[rev-vdW-DF2] Mg2LaTaO6 [P4/mmm, No. 123]: calculated bandgap = 0.0 eV
[vdW-DF2] Ni11Ge2Te4 [P4mm, No. 99], pressure: 8 GPa: calculated bandgap = 0.0 eV
[hybrid DFT (HSE06)] In3Ga2N5 [R3m]: calculated bandgap = 0.9 eV
[DFT-PBE] Ni2Ge [P63/mmc, No. 194], at the lattice parameters of Ni2Si: calculated bandgap = 0.0 eV
[HSE06@PBE] SnGeO2 [P4/nmm, No. 129], (001) biaxial strain, ε = +0.75%: calculated bandgap = 1.6 eV
[DFT-PBE] WTiO4 [I-4m2, No. 119], (001) biaxial strain, ε = +1.5%: calculated bandgap = 0.0 eV
[DFT-PBEsol] Al6As2PSb3 [Cm, No. 8], applied [100]–[010] shear of +2.25%: calculated bandgap = 0.3 eV
[hybrid DFT (HSE06)] MgZn3Se4 [Pm-3m]: calculated bandgap = 0.0 eV
[BLYP] GeSi2O6 [C222], +1% uniaxial strain along [001]: calculated bandgap = 4.6 eV
[DFT-PBE] NbW [P4/mmm, No. 123], at the lattice parameters of NbRu: calculated bandgap = 0.0 eV
[rVV10] LaAlO3 [Imma], +2.25% shear strain between [100] and [010]: calculated bandgap = 4.0 eV; vs observed: unstrained LaAlO3 (perovskite, R-3c): band gap 5.6 eV
[HSE06@PBE] NaCl, pressure: 3 GPa: calculated bandgap = 6.9 eV; vs observed: NaCl (Fm-3m) at ambient pressure: band gap 8.6 eV (298 K)
[DFT-PBEsol] HgCd5Se2Te4 [P3m1], on the lattice of HgZn5Se2Te4: calculated bandgap = 0.0 eV
[GW (G0W0 from PBE)] Al2SeS [P-6m2, No. 187], -2.25% biaxial strain in (0001), no Poisson relaxation: calculated bandgap = 2.1 eV
[DFT-PBEsol] Cd2GaNbO6 [P4/mmm, No. 123], at the lattice parameters of Pb2GaNbO6: calculated bandgap = 0.0 eV
[r2SCAN+rVV10] GaP [P63/mmc, No. 194]: calculated bandgap = 0.9 eV; vs observed: GaP (F-43m): band gap 2.26 eV (300 K)
[rev-vdW-DF2] Ba2ScNbO6 [P4/mmm, No. 123]: calculated bandgap = 0.5 eV
[DFT-PBEsol] AlN, at the lattice parameters of NbN: calculated bandgap = 2.2 eV; vs observed: unstrained AlN (hexagonal, P63mc): band gap 6.0 eV
[DFT-PBE] WGeC2 [P3m1, No. 156], at the lattice parameters of WSiC2: calculated bandgap = 0.0 eV
[hybrid DFT (HSE06)] cinnabar HgTe, -2.25% axial strain in the [1-100] direction: calculated bandgap = 0.8 eV; vs observed: unstrained HgTe (F-43m): band gap 0.0 eV (300 K)
[DFT (r2SCAN)] Al4PAs3 [R3m, No. 160], (0001) biaxial strain, ε = -3%: calculated bandgap = 1.4 eV
[HSE03] HfZrNb2O8 [C222]: calculated bandgap = 0.0 eV
[DFT (r2SCAN)] Cs2CuAlI6 [Fm-3m]: calculated bandgap = 0.0 eV
[DFT (LDA)] MgO: calculated bandgap = 4.7 eV; vs observed: band gap 7.77 eV (rocksalt, 300 K)